Simulation summary

Q: What does r2SCAN give for ZrTi3Ta2Ge4 in Amm2?
A: The formation energy is -0.67 eV per atom.

Q: What does r2SCAN give for Ta2WMo3N4 in P4mm?
A: The formation energy is -0.67 eV per atom.

Q: What does r2SCAN give for MnCoGa in I4mm, #107?
A: The formation energy is -0.28 eV per atom.

Q: What does BEEF-vdW give for CuAg2O in C2/m?
A: The formation energy is -0.13 eV per atom.

Task: estimate the rVV10 result for MnS6F2 in C2/m, #12 (remark: not the ground state).
Answer: formation energy -0.73 eV per atom

Task: estimate the r2SCAN-L result for Ti3Ru in Fm-3m (remark: doubtful: it includes the strain energy of another functional's geometry).
Answer: formation energy -0.35 eV per atom

Q: What does HSE06 give for Hf5ScAu8 in Amm2, #38?
A: The formation energy is -0.58 eV per atom.

Q: What does rev-vdW-DF2 give for V4Rh in C2/m, #12 (remark: doubtful: it includes the strain energy of another functional's geometry)?
A: The formation energy is -0.23 eV per atom.

Q: What does r2SCAN give for SmOBr in P4/nmm?
A: The formation energy is -2.95 eV per atom.
Measurements on it find a formation enthalpy of -941.3 kJ/mol (with estimated heat capacities, at 298 K, by Knudsen effusion).

Task: estimate the PET-MAD-S 1.6 (machine-learned potential) result for FrK2As in Fm-3m, #225.
Answer: formation energy -0.35 eV per atom

Q: What does PBEsol give for Pd12TeSeS2 in Imm2?
A: The formation energy is -0.20 eV per atom.

Task: estimate the LDA result for Cs2K2NiO4 in Cm (remark: doubtful: it includes the strain energy of another functional's geometry).
Answer: formation energy -1.44 eV per atom

Task: estimate the PBEsol result for Ca3Pd2Ga3Ge in P-62m, #189.
Answer: formation energy -0.62 eV per atom

Task: estimate the PET-OMAD-S (machine-learned potential) result for Ga4Si2TeSe in I-4, #82.
Answer: formation energy -0.17 eV per atom

Task: estimate the r2SCAN result for Cr3MoFe2 in Amm2, #38 (remark: doubtful).
Answer: formation energy 0.21 eV per atom

Q: What does r2SCAN+D3(BJ) give for Ga2SeS in Cm?
A: The formation energy is -0.75 eV per atom.